## Os2GaAl3 (C2), (100) surface
r²SCAN results
E_vac − E_F: 4.75 eV

## Li3TaO4 (I-43m)
HSE results
net magnetization: 0.00 μB per atom

## HfZrN2 (P6_3/mmc)
r²SCAN results
net magnetization: 0.00 μB per atom

## Ti3V2Si3 (P63/mcm)
r²SCAN results
net magnetization: 0.00 μB per atom

## Ba2BiInSe5 (Cmc21)
r2SCAN+rVV10 results
mass per unit volume: 6.02 g/cm3
E_hull (compound itself excluded from the hull): -24 meV atom⁻¹
E_coh: 4.01 eV per atom
experiment: density 6.049 g/cm³ (single crystal, 293 K, X-ray density, single-crystal X-ray diffraction)

## Ti8N5 (P-4m2)
r²SCAN results
cell volume per atom: 11.5 Å³/atom

## MgNiGe2O6 (C2/c)
r²SCAN results
largest atomic magnetic moment: 1.66 μB
saturation magnetization: 0.00 T
E(lowest non-FM order) − E(FM): -4 meV per magnetic atom

## K3IrO5 (P1)
r²SCAN results
net magnetization: 0.00 μB per atom

## Hf4AsN4Te (P2/m)
r²SCAN results
incompressibility: 156 GPa

## CuZn14Hf13O42 (P1)
HSE results
remark: the magnetic order is undecided
net magnetization: 0.01 μB per atom

## zinc silicate-II
G0W0@r2SCAN results
theoretical G₀W₀ gap: 5.73 eV
experiment: Zn2SiO4 (willemite, R-3): band gap 5.4 eV

## cubic zirconium tungstate (P2_13)
HSE results
cell volume per atom: 17.7 Å³/atom
experiment: volume 17.44 Å³/atom (diffraction)